Calculated properties

- tantalum pentoxide (Cmmm, No. 65): DFT-PBEsol cell length a 3.840 Å, b lattice parameter 13.01 Å, lattice parameter c 3.860 Å, ρ_calc 7.613 g/cc, average nearest-neighbor distance 1.933 Å, minimum interatomic distance 1.900 Å [experiment: Ta2O5 (rhombic): density 8.2 g/cm³]
- CsCl-type rubidium iodide (Pm-3m, No. 221): DFT-PBEsol cell length a 4.352 Å
- Zn4SeS3 (P-43m, No. 215), Ga_Zn defect, site fraction 1/16: DFT-PBEsol cell length a 5.452 Å, mean dopant-site bond length (CN = 4) 2.467 Å, ΔV_atom/V_atom 1.308 %
- RbZn4As3 (P4/mmm, No. 123): DFT-r2SCAN cell length a 4.149 Å, lattice parameter c 10.41 Å [experiment: a = 4.171, c = 10.355 Å (200 K, diffraction)]
- disilicon dinitride oxide (Cmc21, No. 36): DFT-r2SCAN cell length a 8.888 Å, b lattice parameter 5.501 Å, lattice parameter c 4.856 Å, ρ_calc 2.803 g/cc, average nearest-neighbor distance 1.663 Å, minimum interatomic distance 1.625 Å [experiment: a = 8.871, b = 5.491, c = 4.85 Å (diffraction, on the paper's own axes), density 2.81 g/cm³ (orthorhombic, theoretical (full) density)]
- CaZn2AsSb (P3m1, No. 156): DFT-PBEsol cell length a 4.270 Å, lattice parameter c 7.150 Å, ρ_calc 5.406 g/cc, average nearest-neighbor distance 2.670 Å, minimum interatomic distance 2.572 Å
- Ga7AlN8 (Cm, No. 8): DFT-PBEsol cell length a 21.37 Å, b lattice parameter 3.173 Å, lattice parameter c 5.493 Å, conventional unit-cell parameter β 104.9 °
- SiO2 (C2), Al substituting for Si (site 2 of 4), 12.5% Al: DFT-PBE cell length a 7.749 Å, b lattice parameter 12.21 Å, lattice parameter c 4.994 Å, mean dopant-site bond length (CN = 4) 1.744 Å, ΔV_atom/V_atom 2.756 %